Lattice constant a: calculated and measured

LaAgOS (P4/nmm): lab: 4.05 Å (X-ray diffraction); 4.067 Å (diffraction) | calculated: DFT (PBE) 4.09 Å; DFT (PBEsol) 4.033 Å; DFT (r2SCAN) 4.066 Å
Hg2NI (P63/mmc): lab: 6.73 Å (diffraction) | calculated: hybrid DFT (HSE06) 6.79 Å
YAgTe2 (P3m1): lab: 4.323 Å (trigonal, CuScS2 type) | calculated: DFT (PBEsol) 4.437 Å; DFT (r2SCAN) 4.479 Å
LaRhAs (I41md): lab: 4.187 Å (diffraction) | calculated: DFT (r2SCAN) 4.201 Å
trechmannite (AgAsS2): lab: 13.98 Å (trechmannite, single crystal); 13.967 Å (trechmannite, synthetic, hexagonal axes) | calculated: DFT (PBEsol) 13.74 Å
CuP2BiSe6 (P-31c): lab: 6.541 Å (293 K, diffraction) | calculated: PBE+D3(BJ) 6.521 Å
UAl2 (Fd-3m): lab: 7.82 Å (cF24); 7.811 Å (fcc) | calculated: DFT (PBEsol) 7.614 Å
SmVO3 (Pm-3m): lab: 3.89 Å (diffraction) | calculated: DFT (PBEsol) 3.799 Å